[PBE+D3(BJ)] 2H-CdI2 [No. 164], isolated sheet, 1 layer: ΔHf = -0.81 eV atom⁻¹
[DFT (LDA)] A-type Y2O3, (11-20) facet, 7.3 Å film: conduction band minimum below the vacuum level = 1.84 eV [experiment: Y2O3 (Ia-3): electron affinity 1.84 eV]
[DFT-r2SCAN] AgCu2 [No. 164], (10-10) facet, 9.3 Å film (remark: doubtful: the k-mesh, or the interpolation on it, may be too coarse): average DOS within approximately ±0.2 eV of the Fermi level = 0.319 states/eV per atom
[DFT (LDA)] Ga8Se7S [Cm], sheet, 1 layer: computed Eg (direct) = 2.120 eV
[RPBE] TiRhCoAl [P4mm], (110) surface, 4.2 Å film: computed Eg = 0.00 eV
[revPBE] TiGeSi [No. 15], (001) facet, 6.5 Å film: workfunction = 3.63 eV
[EAM (force field)] Cu, (311) facet, 7.5 Å film: E_surf = 1.41 J m⁻² [experiment: Cu (Fm-3m): mean surface energy 1.73 J/m²]
[rSCAN] YNi3Rh2 [No. 191]: average DOS within approximately ±0.4 eV of the Fermi level = 1.127 states/eV per atom, DOS spin polarization near EF = -36.58 %, largest single-site spin moment (m_max) = 0.564 μ_B
[rSCAN] ScInGa2Al4P8 [No. 6] (remark: doubtful: it includes the strain energy of another functional's geometry): ΔE_mix vs. Pm InGaAl2P4 and Pm ScGaAl2P4 = -0.190 meV per atom
[DFT-r2SCAN] Ga4AlSb5 [Imm2], (100) surface, 4.4 Å film: E_vac − E_VBM = 5.10 eV
[r2SCAN+D3(BJ)] TiMoN [No. 109], (110) facet, 7.4 Å film: E_surf = 3.41 J m⁻²
[DFT-PBE] B2 CoAl [No. 221], manganese-for-cobalt substitution (Mn_{Co}), 1 in 16: average DOS within approximately ±0.4 eV of the Fermi level = 0.501 states/eV per atom
[DFT-HSE06] ScInO3 [No. 148], (0001) facet, 14.2 Å film: computed Eg (direct) = 4.663 eV
[DFT-PBE] MgAl, thin film exposing the (11-20) face, about 9 Å thick ({110} on the underlying cubic axes), with In for the outermost Mg (remark: doubtful): average DOS within approximately ±0.2 eV of the Fermi level = 0.353 states/eV per atom
[revPBE+D3(BJ)] hcp La: average DOS within approximately ±0.2 eV of the Fermi level = 1.648 states/eV per atom, average electron speed at the Fermi level = 3.978 10⁵ m/s
[DFT-PBE] ZrSnS2Se2, isolated sheet: unit cell dimension a = 3.732 angstrom, b lattice parameter = 6.623 angstrom, average distance from each atom to its closest neighbor = 2.597 angstrom, separation of the outermost nuclei along the surface normal = 3.207 angstrom, average distance between Zr and its 6 nearest neighbours = 2.655 angstrom
[AM05] Cd4S3Se [P3m1], (11-20) surface, 4.2 Å film: E_vac − E_VBM = 6.11 eV
[DFT-r2SCAN] ZrTiSi4 [No. 38], (010) facet, 9.0 Å film: E_surf = 2.03 J m⁻²
[DFT-PBE] GeSiO4 [P-421m]: atomic volume = 8.9 Å^3/atom
[r2SCAN0] Ga5NP3As [Imm2], (100) surface, 3.8 Å film: computed Eg (direct) = 2.376 eV
[vdW-DF-C09] InSbSeTe2 [No. 160], isolated sheet, 2 layers (remark: doubtful): E_vac − E_VBM = 4.40 eV
[r2SCAN+rVV10] rhombohedral Ni3S2, (0001) facet, 9.3 Å film: workfunction = 5.38 eV
[DFT (LDA)] Nb, molybdenum on a lattice site (Mo_{Nb}), 1 in 32: average DOS within approximately ±0.4 eV of the Fermi level = 1.351 states/eV per atom
[DFT-PBEsol] Ta3N5 [No. 63], (001) facet, 10.2 Å film: conduction band minimum below the vacuum level = 3.59 eV
[PET-OMat-S (machine-learned potential)] AlP [No. 36]: atomic volume = 20.9 Å^3/atom
[revPBE] InN, carbon-for-nitrogen substitution (C_{N}), 25% C (remark: doubtful): net spin magnetization integrated over the cell = 0.331 μ_B, largest single-site spin moment (m_max) = 0.095 μ_B
[SevenNet-0 (machine-learned potential)] BaS3 [No. 113]: atomic volume = 25.9 Å^3/atom [experiment: BaS3 (P21212): volume 24.16 Å³/atom (diffraction)]
[DFT-HSE06] AgCu2Cl3 [I-4m2], (100) surface, 5.7 Å film: E_vac − E_VBM = 6.22 eV
[DFT-r2SCAN] CdHgTe2 [No. 8], neutral cadmium vacancy (V_{Cd}) (site 1 of 3), 36-atom cell, from the pure elements (remark: doubtful: it includes the strain energy of another functional's geometry): formation energy E_f = 2.22 eV
[optB88-vdW] Ti3PdSi4 [No. 6], bismuth-for-silicon substitution (Bi_{Si}) (site 4 of 4), 25% Bi: average DOS within approximately ±0.4 eV of the Fermi level = 0.610 states/eV per atom
[DFT-PBE] FeB-type YNi [No. 62], (010) facet, 4.1 Å film (remark: doubtful: it includes the strain energy of another functional's geometry): E_surf = 1.23 J m⁻²
[DFT (LDA)] 2H-SiGe, gallium-for-silicon substitution (Ga_{Si}), 5.56% Ga: computed largest energy gap near the Fermi level = 0.225 eV, computed HOMO-LUMO gap = 0.000 eV [experiment: Si0.5Ge0.5 (alloy, amorphous): optical gap 1.45 eV (film, hydrogenated a-Si,Ge:H, about 50 at.% Ge, glow discharge, Tauc plot)]